Computed values

Within DFT-LDA, the (110) face of beta-tin Si (I4<sub>1</sub>/amd) (6.8 Å thin film) (remark: doubtful: the k-mesh, or the interpolation on it, may be too coarse) is found to have a DOS within ~0.2 eV of E<sub>F</sub> of 0.445 states/eV per atom.
Within r2SCAN meta-GGA, a neutral silicon vacancy (site 2 of 2) in GeSi<sub>3</sub>O<sub>8</sub> (Cmmm) (24-atom supercell, referenced to the pure elements) is found to have a formation energy of 14.99 eV.
A nanosheet of SnTiSe<sub>4</sub> (P2<sub>1</sub>/m) (1 monolayer) was studied in r2SCAN+rVV10, where its calculated E<sub>g</sub>^dir equals 0.538 eV.
Oxygen substituting for carbon in Ti<sub>5</sub>C<sub>2</sub>N<sub>3</sub> (C2/m) (1/6 substitution) was studied in DFT (PBE), where its DOS within ~0.4 eV of E<sub>F</sub> equals 0.357 states/eV per atom.
A neutral zirconium-on-silicon antisite in ZrSiC<sub>2</sub> (R3m) (28-atom supercell, referenced to the pure elements) was studied in MACE-MPA-0 (machine-learned potential), where its formation energy equals -1.06 eV.
Al<sub>2</sub>NP (R3m) (with -1.5% equibiaxial strain parallel to (0001) in the ordered crystal's frame) was studied in r2SCAN meta-GGA, where its calculated gap between the highest occupied and lowest unoccupied levels equals 0.000 eV.
Within LAK, the (010) face of AlIn<sub>2</sub>PAs<sub>2</sub> (Cm) (8.3 Å thin film) is found to have a calculated E<sub>g</sub>^dir of 1.930 eV.
A thin (001)-oriented layer of MoAs (film thickness ~10 Å) was studied in DFT (PBE), where its calculated E<sub>g</sub> equals 0.00 eV.
SnSi7Ge8 (F-43m) was studied in DFT-LDA, where its lattice parameter along the a axis equals 11.13 Å, its D<sub>calc</sub> equals 4.315 g/cm^3, its mean nearest-neighbour distance equals 2.393 Å and its average distance from Ge to its 4 nearest neighbors equals 2.411 Å.
Experimentally, ZrTiO4 (alloy, Pbcn) has a formation enthalpy of -2024 kJ/mol (298.15 K, oxide-melt solution calorimetry). ZrTiO4 (I-4m2) was studied in DFT (PBEsol), where its ΔH<sub>f</sub> equals -3.31 eV atom⁻¹.
Within DFT (PBEsol), the (11-20) surface of HgZnS2 (P3m1) (7.9 Å film) is found to have a calculated E<sub>g</sub>^dir of 1.544 eV.
Within r2SCAN meta-GGA, the (11-20) face of Sn<sub>2</sub>CuNi<sub>3</sub> (P-6m2) (6.5 Å thin film) is found to have a DOS within ~0.2 eV of E<sub>F</sub> of 0.676 states/eV per atom.